Calculated properties

| formula | symmetry | experiment | method | remark | result |
|---|---|---|---|---|---|
| SrCuScSe2S | No. 63 | - | HSE06 | - | calculated direct band gap 1.99 eV; calculated E_gap with SO coupling 1.59 eV |
| TlVO(SO4)2 | P212121 | - | HSE06 | - | calculated direct band gap 2.96 eV; calculated E_gap with SO coupling 2.72 eV; calculated Eg^dir (with SOC) 2.95 eV |
| PrP5O14 | P21/c | - | HSE06 | 4f levels left out | calculated direct band gap 7.53 eV |
| SnSe2 | No. 166 | SnSe2 (CdI2 type (C6), P-3m1): smallest direct gap = 1.62 eV (direct transition, optical absorption); SnSe2 (P-3m1): band gap = 1.0 eV (n-type) | HSE06 | - | calculated direct band gap 1.24 eV; calculated E_gap with SO coupling 0.96 eV; calculated Eg^dir (with SOC) 1.12 eV |
| KLiHgS2 | No. 119 | - | HSE06 | - | calculated direct band gap 1.96 eV; calculated E_gap with SO coupling 1.96 eV; calculated Eg^dir (with SOC) 1.96 eV |
| Ca3Ge2P4 | No. 14 | - | HSE06 | - | calculated direct band gap 1.44 eV; calculated E_gap with SO coupling 1.37 eV |
| BiScIn2S6 | No. 11 | - | HSE06 | - | calculated direct band gap 2.71 eV; calculated E_gap with SO coupling 2.15 eV; calculated Eg^dir (with SOC) 2.31 eV |
| SrZn2F6 | No. 12 | - | HSE06 | - | calculated direct band gap 7.28 eV; calculated E_gap with SO coupling 6.93 eV |
| SrSn3Te4 | Cmmm | - | HSE06 | - | calculated direct band gap 0.53 eV; calculated E_gap with SO coupling 0.26 eV; calculated Eg^dir (with SOC) 0.29 eV |
| V4O7F5 | No. 1 | - | r2SCAN+U | - | calculated direct band gap 0.93 eV |
| Sn3GeTe4 | No. 160 | - | GW (G0W0 from HSE06) | - | calculated direct band gap 0.40 eV; quasi-particle pole strength at the valence band top 0.77; QP weight at the CBM 0.78; calculated E_gap with SO coupling 0.25 eV; calculated Eg^dir (with SOC) 0.25 eV |
| Na4FeAl3O8 | No. 1 | - | HSE06 | - | calculated direct band gap 5.14 eV |
| CdSnSbAs | No. 9 | - | HSE06 | - | calculated direct band gap 0.18 eV; calculated E_gap with SO coupling 0.00 eV |
| RbMgMoCl6 | No. 149 | - | HSE06 | - | calculated direct band gap 4.13 eV |
| InNbF6 | No. 225 | - | HSE06 | - | calculated direct band gap 3.94 eV; calculated E_gap with SO coupling 3.90 eV |
| BaAg2GeTe3S | No. 1 | - | HSE06 | - | calculated direct band gap 0.63 eV; calculated E_gap with SO coupling 0.65 eV; calculated Eg^dir (with SOC) 0.65 eV |
| Ba3Ga2Te6 | No. 15 | - | HSE06 | - | calculated direct band gap 1.86 eV; calculated E_gap with SO coupling 1.67 eV; calculated Eg^dir (with SOC) 1.67 eV |
| C3H6N10O2 | No. 7 | - | HSE06 | - | calculated direct band gap 3.34 eV; calculated E_gap with SO coupling 3.34 eV |
| KLuSe2 | R-3m | - | HSE06 | - | calculated direct band gap 3.84 eV; calculated E_gap with SO coupling 2.60 eV; calculated Eg^dir (with SOC) 3.71 eV |
| GdY(PO4)2 | No. 119 | - | HSE06 | - | calculated direct band gap 7.84 eV |
| CuPuH2Cl8 | No. 2 | - | HSE06 | - | calculated direct band gap 2.78 eV |
| Na2SnO3 | No. 15 | band gap = 4.2 eV (powder, diffuse reflectance at room temperature) | HSE06 | - | calculated direct band gap 4.43 eV; calculated E_gap with SO coupling 4.39 eV; calculated Eg^dir (with SOC) 4.43 eV |
| C12H8Br2CuN4Se2 | P-1 | - | r2SCAN+rVV10 | - | calculated direct band gap 1.30 eV |
| Rb2NbS3 | No. 2 | - | r2SCAN+rVV10 | - | calculated direct band gap 1.42 eV |
| Ra3CoO5 | No. 140 | - | r2SCAN+U | - | calculated direct band gap 0.89 eV; calculated E_gap with SO coupling 0.79 eV |
| ScInSe3 | No. 36 | - | GW (G0W0 from r2SCAN) | - | calculated direct band gap 2.07 eV; quasi-particle pole strength at the valence band top 0.76; QP weight at the CBM 0.77; calculated E_gap with SO coupling 1.64 eV; calculated Eg^dir (with SOC) 2.01 eV |
| RbDyS2 | No. 166 | - | HSE06 | 4f levels left out | calculated direct band gap 3.92 eV |
| ScSb3S6 | No. 11 | - | HSE06 | - | calculated direct band gap 1.41 eV; calculated E_gap with SO coupling 1.38 eV; calculated Eg^dir (with SOC) 1.38 eV |
| Na2AuNpO6 | No. 12 | - | r2SCAN | - | calculated direct band gap 0.87 eV; calculated E_gap with SO coupling 0.69 eV |
| α-cristobalite SiO2 | - | SiO2 (P42/mnm): optical gap = 8.75 eV (single crystal, 290 K, optical absorption threshold) | GW (G0W0 from r2SCAN) | - | calculated direct band gap 9.60 eV; quasi-particle pole strength at the valence band top 0.82; QP weight at the CBM 0.89 |
| RbLiPr2S4 | Cmcm | - | HSE06 | 4f levels left out | calculated direct band gap 2.65 eV |
| Li2CeF6 | No. 162 | - | HSE06 | - | calculated direct band gap 5.13 eV; calculated E_gap with SO coupling 5.02 eV |